* Tl$_2$Te$_5$ [I4/m, tetragonal]: DFT-PBE (remark: doubtful: the gap is so narrow that the bands may be inverted) conduction-band effective mass 0.25 m0
* ordered GaTe$_{0.5}$S$_{0.5}$ [R$\bar{3}$m, rhombohedral]: hybrid DFT (HSE06) calculated band gap 0.00 eV
* Co9Cu [Amm2]: r2SCAN+rVV10 net magnetization 1.61 μB/atom
* MnFe$_3$Ge$_8$ [C222, orthorhombic]: DFT-PBEsol net magnetization 0.35 μB/atom
* MoGeSi [I4mm]: DFT-PBEsol electronic DOS in a window of about ±0.2 eV centered on the Fermi energy 0.124 states/eV per atom
* CoNiBr$_4$, 2D form, strained +2.25% along both in-plane axes: hybrid DFT (HSE06) calculated band gap 2.91 eV
* MgAl$_2$H$_8$, 2D form, strained +1% along both in-plane axes: DFT (r2SCAN) conduction-band effective mass 0.40 m0
* Na$_2$GeO$_3$ [Cmc2$_1$, orthorhombic], +1.5% isotropic strain within the (001) plane: SevenNet-l3i5 (machine-learned potential) average volume per atom 14.7 A^3/atom [experiment: unstrained Na2GeO3 (Cmc21): volume = 13.83 Å³/atom (diffraction)]